Q: What does HSEsol give for a sheet of tetragonal Bi2OS2 [P4/nmm, No. 129] (number of layers: 2)?
A: The calculated bandgap is 0.88 eV.
Experiment gives bulk Bi2OS2 (tetragonal layered, CeOBiS2 type, P4/nmm) a band gap of 0.99 eV (powder, diffuse reflectance).

Task: estimate the PBE result for neutral antisite Li on the Zn sublattice (Li_Zn) in monoclinic Li3Zn2SbO6 [C2/m, No. 12] (calculated in a cell of 36 atoms).
Answer: mean outward displacement of first-shell atoms from the defect site 0.030 angstrom and maximum change in position of a host atom 0.164 angstrom

Task: estimate the HSE06 result for a (10-10) slab of 4H-SiC [P63mc, No. 186] (film thickness: 8.0 Å, termination: H).
Answer: calculated direct band gap 3.779 eV
Experimentally, bulk SiC (cubic, F-43m) has a smallest direct gap of 6.0 eV (300 K).

Task: estimate the PBEsol result for a (11-20) slab of rhombohedral In3GaAlP5 [R3m, No. 160] (4.0 Å thick film).
Answer: IP 5.58 eV